First-principles data

According to r2SCAN, CdAs2 (cadmium arsenide) (space group P41212) has a formation energy per atom of -0.15 eV/atom. As measured, CdAs2 (I4122) has a formation enthalpy of -23.4 kJ/mol (emf of a molten-salt cell).